| Compound | Space group | Case | Theory | Remark | Result | experimental value |
|---|---|---|---|---|---|---|
| Y2CoMnO6 | P21/c | at 600 K | r2SCAN+U | - | lattice thermal conductivity along the a axis within a single 100 nm grain 2.7 W/(m·K); intragranular κ_lat along the b axis (grain size 100 nm) 2.8 W/(m·K); single-grain lattice thermal conductivity κl (c axis, 100 nm grain) 2.8 W/(m·K) | - |
| monoclinic Ag2 Cd1 S2 Se2 Si1 | No. 5 | at 300 kelvin | DFT (r2SCAN) | - | cubic anharmonic force as a percentage of the harmonic force at classical thermal displacements 22; four-phonon percentage of the total scattering rate of heat-carrying phonons 32; percent of lattice heat conduction due to interband phonon tunneling 28 | - |
| tetragonal Ba(OH)Cl·2H2O | No. 129 | - | r2SCAN+rVV10 | - | ΔEf -1.63 eV per atom | BaCl2Ba(OH)2(H2O)4 (phase not stated): formation enthalpy -3037.6 kJ/mol (298 K) |
| hexagonal potassium tetrasilicate | No. 176 | - | DFT (r2SCAN) | without LO-TO splitting | maximum zone-center phonon frequency (no LO-TO splitting) 1205 cm^-1 | K2Si4O9 (P-1): highest zone-centre phonon 1154 cm⁻¹ (powder, micro-Raman) |
| chalcopyrite lithium indium telluride | - | - | r2SCAN and r2SCAN+rVV10 | - | high-frequency dielectric constant ε∞ 6.43; ionic contribution to the dielectric constant 2.61; refr. index 2.54; birefringence Δn 0.081; reflectance in the transparent region below the gap 0.189; clamped-ion polarisability 20.1 Å³ per formula unit | - |
| Pt4SeS3 | P-4m2 | at 300 K | DFT (r2SCAN) | - | lattice thermal conductivity 45 W/(m·K); monoisotopic lattice thermal conductivity 46 W/(m·K); lattice contribution to the thermal conductivity with 100 nm grains 17 W/(m·K); thermal diffusivity α (lattice only) 24 mm²/s; heat capacity at constant volume (Cv) 1.89 MJ/(m³ K); anharmonic linewidth/frequency (heat-capacity-weighted, %) 0.27 | - |
| rhombohedral silver indium sulfide | No. 166 | mobile holes (h⁺) | HSE06 + SOC | - | thermopower at 600 K for a doping level of 1e+18 cm⁻³ 742 uV/K; thermopower at 600 K for a doping level of 1e+19 cm⁻³ 546 uV/K; thermopower at 600 K for a doping level of 1e+20 cm⁻³ 348 uV/K; thermopower at 600 K for a doping level of 1e+21 cm⁻³ 158 uV/K | - |
| orthorhombic Ba1 S3 Sr1 Zn1 | No. 62 | at 300 kelvin | r2SCAN+rVV10 | - | lattice thermal conductivity κL in the a direction 2.4 W/(m·K); κL,b 3.2 W/(m·K); κL along c 2.0 W/(m·K) | - |
| BiInTe | Pnma | - | r2SCAN+rVV10 | - | highest phonon frequency ω_max 178 cm^-1; average phonon wavenumber 94 cm^-1; Debye temperature from the first moment of the phonon density of states 181 K; largest gap in the vibrational density of states (VDOS) 16 cm^-1; zero-point energy 17.5 meV per atom; constant-volume specific heat (Cv, 298 K) 0.162 J g⁻¹ K⁻¹ | - |
| Ba2GaHP4O14 | P-1 | holes | r2SCAN + SOC | - | thermopower at 600 K for a doping level of 1e+18 cm⁻³ 773 uV/K; thermopower at 600 K for a doping level of 1e+19 cm⁻³ 574 uV/K; thermopower at 600 K for a doping level of 1e+20 cm⁻³ 376 uV/K; thermopower at 600 K for a doping level of 1e+21 cm⁻³ 178 uV/K | - |
| SrLa2Te4 | I-42d | at 300 K | r2SCAN+rVV10 | - | lattice thermal conductivity 1.3 W/(m·K); monoisotopic lattice thermal conductivity 1.3 W/(m·K); lattice contribution to the thermal conductivity with 100 nm grains 1.1 W/(m·K); thermal diffusivity α (lattice only) 1.1 mm²/s; heat capacity at constant volume (Cv) 1.23 MJ/(m³ K); anharmonic linewidth/frequency (heat-capacity-weighted, %) 1.5 | - |
| Zn2GeSiN4 | P21 | at 300 K | DFT (r2SCAN) | - | cubic anharmonic force as a percentage of the harmonic force at classical thermal displacements 13; four-phonon percentage of the total scattering rate of heat-carrying phonons 3; percent of lattice heat conduction due to interband phonon tunneling 0.00 | - |